Computed values

Calculations on Al4NP3 in No. 160 with PET-MAD-S 1.6 (machine-learned potential) yield an atomic volume of 17.8 Å3/atom.

With PBE, we obtain for BN2Sc in No. 59 an atomic volume of 9.8 Å3/atom.

With PBEsol, we obtain for BaK2MgO8P2 in No. 164 an atomic volume of 13.1 Å3/atom.

With PBEsol, we obtain for Mg2HgZnTe4 (magnesium mercury zinc telluride) in No. 8 an atomic volume of 32.3 Å3/atom.

Calculations on BaSrIrO4 (barium strontium iridium oxide) in No. 107 (-4.5% uniaxial deformation along [100]) with MACE-MPA-0 (machine-learned potential) yield an atomic volume of 14.9 Å3/atom.

With LDA, we obtain for the In-Au-Ni-Sn compound InAuNiSn in No. 156 an atomic volume of 18.6 Å3/atom.

Calculations on K2NiF4-type potassium tetrafluoromanganate(II) with PBEsol yield an atomic volume of 16.2 Å3/atom.

With LDA, we obtain for Sn2HfTiO6 (tin hafnium titanium oxide) in No. 225 an atomic volume of 12.5 Å3/atom.

Calculations on silicon carbide (SiC) in No. 156 with LDA yield an atomic volume of 10.3 Å3/atom. In experiments on SiC (R3m), the volume is 10.35 Å³/atom (diffraction).

With CHGNet 0.3.0 (machine-learned potential), we obtain for ScPb2TaO6 (scandium lead tantalum oxide) in No. 25 ((001) in-plane biaxial strain of +1%) an atomic volume of 14.3 Å3/atom.

With r²SCAN+rVV10, we obtain for hafnium ditelluride (HfTe2) in No. 164 an atomic volume of 30.9 Å3/atom.

With PBEsol, we obtain for K2PbSnF6 in P4/mmm an atomic volume of 20.8 Å3/atom.

With PBE+D3(BJ), we obtain for NbReS2Se2 in No. 187 ((0001) in-plane biaxial strain of -1.5%) an atomic volume of 18.6 Å3/atom.

Calculations on Ca3Co6NiB2 (calcium cobalt nickel boride) in No. 166 with PBE yield an atomic volume of 13.4 Å3/atom.

Calculations on hcp Al in P63/mmc with r2SCAN yield an atomic volume of 16.0 Å3/atom. Experimentally, Al (Fm-3m) has a volume of 16.41 Å³/atom (diffraction).

Calculations on the Pd-Au-Ag compound PdAuAg6 in No. 123 (-3% uniaxial deformation along [001]) with PBEsol yield an atomic volume of 16.3 Å3/atom.

With PET-MAD-S 1.6 (machine-learned potential), we obtain for As2GaIn2P in No. 119 an atomic volume of 25.6 Å3/atom.

With r2SCAN, we obtain for rock-salt potassium fluoride (pressure: 10 GPa) an atomic volume of 15.7 Å3/atom. In the lab, KF (Fm-3m) at ambient pressure shows a volume of 19.11 Å³/atom (diffraction).

Calculations on YLuAl2O6 (yttrium lutetium aluminum oxide) in No. 146 with r2SCAN yield an atomic volume of 11.2 Å3/atom.

With MACE-MPA-0 (machine-learned potential), we obtain for Na2OS in No. 157 an atomic volume of 17.9 Å3/atom.

With MACE-MPA-0 (machine-learned potential), we obtain for Mg4As2Se in P-6m2 an atomic volume of 27.8 Å3/atom.

Calculations on BEu2IN2 in No. 11 with PBE+U yield an atomic volume of 24.1 Å3/atom.

With LDA, we obtain for SSeTa in No. 187 an atomic volume of 19.6 Å3/atom.

Calculations on ordered Sn1.5Ge0.5C in No. 156 with PET-OMat-S (machine-learned potential) yield an atomic volume of 20.3 Å3/atom.

With PBEsol, we obtain for manganese sulfide (MnS) in No. 36 (-0.75% uniaxial deformation along [100]) an atomic volume of 19.3 Å3/atom. As measured, unstrained MnS (F-43m) has a volume of 21.95 Å³/atom (diffraction).

Calculations on C3GeSn4 in No. 38 with rev-vdW-DF2 yield an atomic volume of 19.9 Å3/atom.

With GFN1-xTB (tight binding), we obtain for WZ indium phosphide (pressure: 1 GPa) an atomic volume of 26.3 Å3/atom. When InP (F-43m) at ambient pressure is measured, the volume is 25.27 Å³/atom (diffraction).

With PBEsol, we obtain for FeB-type titanium monosilicide in No. 62 (pressure: 5 GPa) an atomic volume of 14.1 Å3/atom.

With PBE, we obtain for ordered Sn0.5Si0.5O2 in No. 31 ((001) in-plane biaxial strain of -0.5%) an atomic volume of 10.2 Å3/atom.

With PET-OMat-S (machine-learned potential), we obtain for ordered Cd0.25Zn0.75S in No. 156 an atomic volume of 21.6 Å3/atom.

With PBE+D3(BJ), we obtain for FSbSe2Sr in No. 129 ((001) in-plane biaxial strain of +1.2%) an atomic volume of 24.0 Å3/atom.

Calculations on Pb2Se2SnTe in No. 71 with MACE-MPA-0 (machine-learned potential) yield an atomic volume of 31.1 Å3/atom.